Simulation summary

crystal; functional; volume [Å^3/atom]; experiment
α-quartz germanium(IV) oxide; r2SCAN; 13.6; volume = 13.53 Å³/atom (diffraction)